Computed values

When rhombohedral RhBiO3 [R3c, No. 161] is calculated with DFT-HSE06, the calculated minimum direct energy gap is 2.36 eV. When tetragonal TiZnK2Se4 [I-4, No. 82] is calculated with r²SCAN+rVV10, the formation energy per atom is -1.22 eV/atom. We ran DFT-r2SCAN on cubic nickel hydride (NiH) [Fm-3m, No. 225] and found that its ρ_ph(300 K) along the best-conducting direction (r2SCAN) is 5.06 μΩ-cm. We ran DFT-r2SCAN on rhombohedral TlBO3 [R-3c, No. 167] and found that its electron effective mass for density of states calculations is 0.37 m_e, its lightest principal electron mass is 0.29 m_e, its heaviest principal electron mass is 0.61 m_e, its energy separation to the next conduction band at the CBM is 3.44 eV, its m*_DOS,h is 4.25 m_e and its hole effective mass in the lightest direction is 1.26 m_e. We ran r²SCAN+rVV10 on hexagonal indium monotelluride (InTe) [P63/mmc, No. 194] and found that its E_compound − E_competing phases is 61 meV atom⁻¹ and its density of states at the Fermi level is 0.31 per eV per atom. When cubic PdCa3Ba [Pm-3m, No. 221] is calculated with DFT-r2SCAN, the formation energy per atom is -0.32 eV/atom. When scheelite thorium germanate is calculated with r²SCAN with independent particles and HSE06's gap, the Abbe number is 51.1. When Sb2SeI [P-3m1] is calculated with r²SCAN+rVV10, the formation energy per atom is -0.23 eV/atom. We ran DFT-HSE06 on monoclinic NbHgO3 [C2/m, No. 12] and found that its mean atomic volume is 18.1 A^3/atom. We ran r²SCAN+rVV10 on KHgAs [P63/mmc] and found that its mean atomic volume is 28.9 A^3/atom. Measurements on it find a volume of 29.24 Å³/atom (diffraction). When Li4Ag2Te3 [P-3m1] is calculated with DFT-PBEsol, the mean atomic volume is 22.6 A^3/atom. We ran DFT-r2SCAN on monoclinic ScBiK2Te4 [P2/m, No. 10] (remark: without LO-TO splitting) and found that its maximum zone-center phonon frequency (no LO-TO splitting) is 203 1/cm. We ran r²SCAN+rVV10 on rhombohedral Y4SrSe5 [R-3m, No. 166] and found that its formation energy per atom is -2.10 eV/atom. When trigonal Nb3Na2KO9 [P3c1, No. 158] is calculated with DD-r²SCANH with spin-orbit coupling, the calculated band gap E_g is 4.57 eV. When olivine-type cadmium orthogermanate is calculated with DFT-r2SCAN, the net spin moment is 0.00 μ_B/atom. We ran DFT-HSE06 on AgHgAlSe3 [C2221] and found that its calculated band gap E_g is 1.93 eV. When YbCd [Pm-3m] is calculated with BEEF-vdW, the mean atomic volume is 28.2 A^3/atom. We ran r²SCAN+rVV10 on K2MgF4 [I4/mmm] and found that its net spin moment is 0.00 μ_B/atom. We ran DFT-r2SCAN on Y2MgTlPb2 [Immm] and found that its mean atomic volume is 27.3 A^3/atom. We ran time-dependent LDA on hexagonal boron trichloride (BCl3) [P63/m, No. 176] and found that its energy loss at the strongest EEL peak by time-dependent density functional theory is 21.2 eV. When Ag2Cu2Ga6O9 [P21/m] (wavelength: 808, thickness: 10) is calculated with DFT-r2SCAN, the lowest plasma energy E_p over electric-field directions is 0.09 eV, the median-to-maximum ratio of the plasma frequencies along the three principal axes is 0.95, the energy width ΔE of the transparent range above the lowest plasmon resonance is 0.00 eV, the reflectance R at λ = 808 nm is 77 %, the −ε_1/ε_2 at 808 nm is 0.85 and the CIELAB lightness is 57. We ran DFT-r2SCAN on RaGe(BO3)2 [R-3] and found that its dω/dP of the highest-frequency Γ-point mode is 6.77 cm⁻¹ per GPa, its Gruneisen parameter of the highest-frequency Gamma-point phonon is 0.58, its pressure shift rate dν/dP of the highest-wavenumber Raman band is 6.79 cm⁻¹ per GPa, its smallest zone-centre mode Grüneisen parameter γ_i (ω > 50 cm⁻¹) is -1.14, its bulk modulus from hydrostatic compression is 106 GPa and its frequency of the highest optical mode at q = 0 neglecting LO–TO splitting is 1235 1/cm. We ran DFT-r2SCAN on LiNpO4 [R-3m] (remark: without LO-TO splitting) and found that its maximum zone-center phonon frequency (no LO-TO splitting) is 785 1/cm. We ran DFT-r2SCAN on Li2NiZnGa2 [P-3m1] and found that its mean atomic volume is 12.8 A^3/atom.